Task: estimate the r2SCAN meta-GGA result for neutral antisite W on the Ni sublattice in tetragonal WCo2Ni (P4/mmm) (calculated in a cell of 32 atoms).
Answer: density of states within about 0.4 eV of the Fermi level 0.778 states/eV per atom

Q: What does r2SCAN meta-GGA give for orthorhombic Pt5LiAg2 (Fmmm) (remark: doubtful)?
A: The density of states within about 0.4 eV of the Fermi level is 0.571 states/eV per atom.

Task: estimate the rev-vdW-DF2 result for trigonal Zr10Si7 (P-31m).
Answer: density of states within about 0.4 eV of the Fermi level 0.614 states/eV per atom

Q: What does r2SCAN+D3(BJ) give for Cr substituting for Mo (site 1 of 2) in trigonal WTiMo2S8 (P3m1) (substitution level 1/6)?
A: The density of states within about 0.4 eV of the Fermi level is 0.143 states/eV per atom.

Task: estimate the r2SCAN meta-GGA result for the neutral Ca self-interstitial in cubic Ca4Cu (Pm-3m) (calculated in a cell of 40 atoms) (remark: doubtful: the cells may differ in a second way, such as a distortion that only some of them made, so their differences needn't come from the stated change).
Answer: density of states within about 0.4 eV of the Fermi level 0.919 states/eV per atom

Task: estimate the HSE06 hybrid DFT result for Au substituting for Sb in rhombohedral Sb (R-3m) (3.12% Au).
Answer: density of states within about 0.4 eV of the Fermi level 0.233 states/eV per atom

Q: What does r2SCAN meta-GGA give for Cu substituting for Cr in Fr2CrSe2 (Ibam) (1 in 6)?
A: The density of states within about 0.4 eV of the Fermi level is 0.356 states/eV per atom, the spin polarisation near the Fermi level is 99.43 %, the net spin moment of the cell is 19 μB and the largest spin moment on one atom is 3.622 μB.

Q: What does r2SCAN+D3(BJ) give for Ta substituting for Pt (site 2 of 2) in trigonal VPt3Te8 (P-3m1) (substitution level 1/9)?
A: The density of states within about 0.4 eV of the Fermi level is 0.485 states/eV per atom, the spin polarisation near the Fermi level is 46.27 %, the net spin moment of the cell is 6.63 μB and the largest spin moment on one atom is 2.134 μB.

Q: What does DFT (PBEsol) give for Ta substituting for Ti in tetragonal Ti2Ru (I4/mmm) (substitution level 1/18)?
A: The density of states within about 0.4 eV of the Fermi level is 0.922 states/eV per atom.

Task: estimate the DFT (PBEsol) result for Si substituting for Fe (next to 8 Fe) in D03 Fe3Ga (Fm-3m) (dopant: Si, 16.7%).
Answer: density of states within about 0.4 eV of the Fermi level 0.871 states/eV per atom, spin polarisation near the Fermi level 21.17 %, net spin moment of the cell 2.622 μB and largest spin moment on one atom 2.283 μB

Q: What does HSE06 hybrid DFT give for Pt substituting for Ag in tetragonal Pd5AgP (P4/mmm) (substitution level 1/4)?
A: The density of states within about 0.4 eV of the Fermi level is 0.365 states/eV per atom.

Task: estimate the r2SCAN meta-GGA result for S substituting for O (site 2 of 4) in Ba3ZrTa2O9 (P4/mmm) (1 in 18).
Answer: density of states within about 0.4 eV of the Fermi level 0.190 states/eV per atom

Q: What does r2SCAN meta-GGA give for cubic Laves phase LaFe2?
A: The density of states within about 0.4 eV of the Fermi level is 0.941 states/eV per atom, the spin polarisation near the Fermi level is -45.75 % and the largest spin moment on one atom is 2.639 μB.

Q: What does vdW-DF3-opt2 give for cubic V7Ni (Im-3m)?
A: The density of states within about 0.4 eV of the Fermi level is 1.371 states/eV per atom.

Task: estimate the DFT-LDA result for hexagonal CsCoCl3 (P63/mmc).
Answer: density of states within about 0.4 eV of the Fermi level 0.700 states/eV per atom, spin polarisation near the Fermi level -77.49 % and largest spin moment on one atom 2.367 μB
Experimentally, it has an ordered moment of 3.11 μB (single crystal, for Co, neutron diffraction).

Q: What does HSE06 hybrid DFT give for Bi substituting for Si (next to 1 Mo, 5 Si, 2 V and 2 W) in monoclinic V2WMoSi8 (P2/m) (substitution level 1/16)?
A: The density of states within about 0.4 eV of the Fermi level is 0.253 states/eV per atom.

Q: What does r2SCAN+SOC give for tetragonal TiW5Al2 (P-4m2)?
A: The density of states within about 0.4 eV of the Fermi level is 0.479 states/eV per atom.

Task: estimate the r2SCAN+SOC result for tetragonal ZrPd2 (I4/mmm).
Answer: density of states within about 0.4 eV of the Fermi level 0.523 states/eV per atom

Q: What does HISS give for a neutral Al vacancy (site 3 of 3) in Ca2YAl9 (R-3m) (48-atom cell)?
A: The density of states within about 0.4 eV of the Fermi level is 0.346 states/eV per atom.

Q: What does vdW-DF2 give for a neutral Ir vacancy defect (next to 6 Ir, 4 Sc and 4 Ti) in tetragonal Sc3TiIr4 (P4/mmm) (calculated in a cell of 32 atoms)?
A: The density of states within about 0.4 eV of the Fermi level is 0.540 states/eV per atom.

Q: What does OFR2 give for Li substituting for Nb in L21 NbRu2Al (substitution level 1/8)?
A: The density of states within about 0.4 eV of the Fermi level is 0.439 states/eV per atom.

Q: What does MS0 give for cubic MgHfZn2 (Fm-3m)?
A: The density of states within about 0.4 eV of the Fermi level is 0.323 states/eV per atom.

Task: estimate the HSE12s result for Na5Li3 (Im-3m).
Answer: density of states within about 0.4 eV of the Fermi level 0.448 states/eV per atom

Task: estimate the HSE06 hybrid DFT result for a neutral vanadium vacancy defect in tetragonal V2MoRu (P4/mmm) (calculated in a cell of 32 atoms).
Answer: density of states within about 0.4 eV of the Fermi level 0.443 states/eV per atom